## α-Ti
PET-OMat-S (machine-learned potential) results
shear modulus (Hill average): 58.57 GPa
Young's modulus (Hill average): 148.9 GPa
elastic constant C11: 195.2 GPa
elastic constant C12: 46.00 GPa
elastic constant C13: 73.44 GPa
elastic constant C33: 202.9 GPa
experiment: shear modulus = 43 GPa (α hcp), Young's modulus = 107 GPa (in tension), C11 = 162.4 GPa (hcp, single crystal, 298 K), C12 = 92 GPa (hcp, single crystal, 298 K), C13 = 69 GPa (hcp, single crystal, 298 K), C33 = 181 GPa (hcp alpha, single crystal, ultrasonic)

## PbS (Fm-3m), on the lattice of PbSe
PET-OMAD-S (machine-learned potential) results
shear modulus (Hill average): 21.63 GPa
Young's modulus (Hill average): 54.35 GPa
elastic constant C11: 87.32 GPa
elastic constant C12: 12.19 GPa
elastic constant C44: 14.68 GPa
Poisson's ratio (Hill average): 0.257
experiment: unstrained PbS (Fm-3m): Young's modulus = 68.95 GPa (polycrystal, PECS sintered, resonant ultrasound spectroscopy), C44 = 25 GPa (single crystal), Poisson's ratio = 0.27 (polycrystal, PECS sintered); unstrained PbS (cubic, Fm-3m): shear modulus = 33 GPa (polycrystal, 293 K, isotropic average from single-crystal data); unstrained PbS (galena, Fm-3m): C12 = 29.8 GPa (single crystal, 298 K); unstrained PbS (rock salt, Fm-3m): C11 = 127 GPa (300 K)

## InBSH4 (F-43m)
PET-MAD-S 1.6 (machine-learned potential) results
shear modulus (Hill average): 1.88 GPa
Young's modulus (Hill average): 5.58 GPa
elastic constant C11: 60.27 GPa
elastic constant C12: 55.43 GPa
elastic constant C44: 1.59 GPa
Poisson's ratio (Hill average): 0.484

## VFeSb (F-43m), on the lattice of NbFeSb
r²SCAN results
shear modulus (Hill average): 51.42 GPa
Young's modulus (Hill average): 124.7 GPa
elastic constant C11: 161.0 GPa
elastic constant C12: 27.80 GPa
elastic constant C44: 43.21 GPa